Simulation summary

At the PBEsol level, Ca2SnO4 (P21/c) shows a ΔE$_{f}$ of -2.41 eV/atom.

According to LDA, cubic Fe$_{7}$Co (Im$\bar{3}$m) has a lattice parameter a of 5.511 Å, a ρ$_{calc}$ of 8.928 g/cm³ and a nearest-neighbor distance averaged over all atoms of 2.386 Å.

According to WC, NaCl-type VH (remark: without LO-TO splitting) has a highest optical phonon frequency at Γ of 1029 cm^-1.

According to GW (G0W0@PBE), WS2 (P63/mmc) (+1.2% biaxial strain in the (0001) plane) has a calculated E$_{g}$ of 1.35 eV. As measured, WS2 (layered van der Waals crystal, P63/mmc) has a band gap of 1.4 eV (300 K, ionic liquid-gated ambipolar transistor transfer curves).

At the PET-MAD-S 1.6 (machine-learned potential) level, CdSnSeTe (P4/mmm) shows a volume of 27.7 Å³/atom.

According to PBE, monoclinic Cs$_{2}$O$_{6}$BrCl (Cm) has an electron effective mass of 1.05 m_0.

According to optB88-vdW, cubic NiFe (Pm$\bar{3}$m) has a magnetic moment per atom of 1.71 μB per atom. Experimentally, Fe0.5Ni0.5 (alloy, Fm-3m) has a saturation moment per atom of 1.56 μB (single crystal, 300 K, disordered, volume magnetization).

At the PBE level, monoclinic LiPd$_{2}$FeO$_{4}$ (C2/m) ((010) in-plane biaxial strain of +1%) shows an electronic DOS in a window of about ±0.2 eV centered on the Fermi energy of 0.474 states/eV per atom, a spin polarization near the Fermi level of -23.69 %, a largest local magnetic moment (spin contribution) of 1.952 μB, a ΔE vs. the undeformed cell of 2.026 meV atom⁻¹ and a mean in-plane normal stress in the tension-positive convention of 3.344 GPa.

At the PBE level, D022 TaAl$_{3}$ shows a basal-plane ρλ of 54.57 10⁻¹⁶ Ω m² and a bulk resistivity × MFP, c direction of 38.26 10⁻¹⁶ Ω m².

At the PBEsol level, monoclinic Ge$_{3}$SiO$_{8}$ (P2) ((100) in-plane biaxial strain of -1.5%) shows a ΔE vs. the undeformed cell of 6.526 meV atom⁻¹ and a mean in-plane normal stress in the tension-positive convention of -7.615 GPa.

At the PBE level, monoclinic Ge$_{3}$TiO$_{8}$ (C2/m) (using the Ge$_{3}$SiO$_{8}$ cell parameters) shows a calculated E$_{g}$ of 1.90 eV.

At the PBEsol level, trigonal LiSbTe$_{2}$ (P$\bar{3}$m1) (-3% strain applied along the [0001] axis) shows a ΔE vs. the undeformed cell of 3.293 meV atom⁻¹ and a tension-positive uniaxial stress of -1.254 GPa.

According to WC, monoclinic Hf$_{3}$ZrS$_{8}$ (P2/m) has a calculated direct band gap of 0.841 eV.

At the PBE level, a 2D sheet of InSe shows a conduction band minimum below the vacuum level of 4.50 eV.

At the PBE level, tetragonal BaHfFe$_{2}$Si$_{2}$ (P4mm) ((100) in-plane biaxial strain of +0.8%) shows a c-axis lattice parameter of 7.918 Å, a ρ$_{calc}$ of 6.435 g/cm³, a nearest-neighbor distance averaged over all atoms of 2.536 Å, a shortest Fe–neighbor distance in the first coordination shell of 2.309 Å, a longest center-to-vertex distance in the Fe coordination polyhedron of 2.807 Å and a strain perpendicular to the (100) plane of -0.340 %.

According to PET-OMat-S (machine-learned potential), orthorhombic PtPdGeSi (Pmc2$_{1}$) has a volume of 16.0 Å³/atom.

According to SevenNet-l3i5+D3(BJ) (machine-learned potential), rhombohedral InAlO$_{3}$ (R3m) (-0.8% strain applied along the [0001] axis) (remark: without LO-TO splitting) has a highest optical phonon frequency at Γ of 653 cm^-1.

At the r2SCAN+SOC level, C15 HfZn2 (Fd-3m) shows a bulk modulus K of 123 GPa.

According to PBEsol, rhombohedral Ga$_{7}$P$_{4}$As$_{3}$ (R3) has a volume of 21.1 Å³/atom.

According to PBEsol, monoclinic W$_{2}$MoSi$_{6}$ (C2/m) ((001) in-plane biaxial strain of +0.75%) has a lattice parameter a of 8.518 Å, a unit-cell parameter b of 3.229 Å, a c-axis lattice parameter of 9.587 Å, a ρ$_{calc}$ of 8.615 g/cm³, a nearest-neighbor distance averaged over all atoms of 2.602 Å and a shortest Mo–neighbor distance in the first coordination shell of 2.607 Å.

According to PBE+D3(BJ), monoclinic HfPtS$_{4}$ (P2/m) has a ΔE$_{f}$ of -0.99 eV/atom.

According to PET-OMAD-S (machine-learned potential), trigonal Hg$_{3}$Zn$_{3}$S$_{5}$Te (P3m1) (remark: without LO-TO splitting) has a highest optical phonon frequency at Γ of 327 cm^-1.

At the PBE level, cubic HfSi$_{2}$ (Fm$\bar{3}$m) shows an electronic DOS in a window of about ±0.2 eV centered on the Fermi energy of 0.752 states/eV per atom and a Fermi velocity averaged over the Fermi surface of 5.187 10⁵ m/s.

According to PBEsol, tetragonal Cd$_{5}$S$_{3}$Se$_{2}$ (I$\bar{4}$m2) has a volume of 26.0 Å³/atom.

At the LDA level, AlB2-type NbB$_{2}$ (P6/mmm) (+2% strain applied along the [0001] axis) shows a minimum optical phonon frequency ω$_{min}$ at the Γ point (imaginary modes negative) of 419.0 cm^-1.

At the PBEsol level, tetragonal Mg$_{5}$Se$_{4}$Te (I$\bar{4}$m2) shows a hole conductivity effective mass (directional harmonic mean) of 0.709 m_0.

At the MACE-MPA-0 (machine-learned potential) level, hexagonal VTaC$_{2}$ (P$\bar{6}$) shows a volume of 11.1 Å³/atom.

At the SevenNet-l3i5 (machine-learned potential) level, delafossite CuInO2 (R-3m) shows a minimum optical phonon frequency ω$_{min}$ at the Γ point (imaginary modes negative) of 120.0 cm^-1.

At the r2SCAN level, TaNb5As3P3 (Cm) (+2.4% shear strain between [010] and [001]) shows a nearest-neighbor distance averaged over all atoms of 2.543 Å, a shortest Nb–neighbor distance in the first coordination shell of 2.518 Å and a longest center-to-vertex distance in the Nb coordination polyhedron of 2.664 Å.

At the PBEsol level, orthorhombic Hf$_{2}$ZrTaSi$_{4}$ (Pmm2) shows a ΔE$_{f}$ of -0.50 eV/atom.

At the SevenNet-l3i5+D3(BJ) (machine-learned potential) level, orthorhombic BaSnTi$_{2}$O$_{6}$ (Amm2) shows a volume of 13.0 Å³/atom.

According to PBE, orthorhombic CaZrCo$_{5}$Ni$_{5}$ (Cmm2) has an electronic DOS in a window of about ±0.4 eV centered on the Fermi energy of 1.225 states/eV per atom, a spin polarization near the Fermi level of -51.33 % and a largest local magnetic moment (spin contribution) of 1.456 μB.